Q: What does HSE06@PBE give for ordered Ga0.75Al0.25N (Cm) (+2.4% strain applied along the [001] axis)?
A: The calculated smallest direct gap is 3.573 eV.
When Ga0.75Al0.25N (alloy, P63mc) is measured, the band gap is 3.95 eV (film, 106 nm, 300 K, spectroscopic ellipsometry).

Q: What does PET-OMat-S (machine-learned potential) give for SnSrHf2O6 (P4/mmm) (under 3 GPa pressure)?
A: The lowest Γ-point phonon frequency excluding acoustic modes (imaginary reported as negative) is -141.2 cm⁻¹.

Task: estimate the r²SCAN result for Li3Fe3PdO8 (R-3m) (+0.8% equibiaxial strain in (0001)).
Answer: cell volume per atom 9.9 Å³ per atom

Task: estimate the GGA-PBEsol result for Ba3Al2TiO8 (Cm).
Answer: cell volume per atom 14.6 Å³ per atom

Task: estimate the r²SCAN result for TiMo3CN3 (P3m1) (+1.6% biaxial strain in the (0001) plane, other dimensions held).
Answer: average distance from each atom to its closest neighbor 2.175 Å, minimum distance from Mo to its nearest neighbors 2.155 Å and longest Mo bond length in the first coordination shell 2.269 Å

Task: estimate the HSEsol result for ordered GeZr0.5Ti0.5O4 (P-42m).
Answer: calculated energy band gap 2.90 eV

Task: estimate the SevenNet-l3i5 (machine-learned potential) result for Zr5C2N3 (R-3m) (-2.4% equibiaxial strain in (0001)).
Answer: cell volume per atom 12.3 Å³ per atom

Q: What does PET-OMat-S (machine-learned potential) give for PtNiAl (P3m1)?
A: The B0 is 172 GPa.

Q: What does GGA-PBEsol give for TiTa2WAl8 (Imm2)?
A: The heat of formation is -0.21 eV per atom.

Task: estimate the WC result for BaTiTe3 (P6_3/mmc) (remark: without LO-TO splitting).
Answer: ω_max(Γ) 268 cm⁻¹

Q: What does DFT-LDA give for LiScSe2 (Pna21) (on the lattice of LiInSe2) (remark: doubtful)?
A: The hole eff. mass (directional harmonic avg.) is 2.029 mₑ.

Q: What does PET-OMAD-S (machine-learned potential) give for Ba3HfZr2O9 (Cmmm) (-3% equibiaxial strain in (001))?
A: The strain-induced change in total energy is 31.54 meV per atom and the mean in-plane stress (negative in compression) is -12.41 GPa.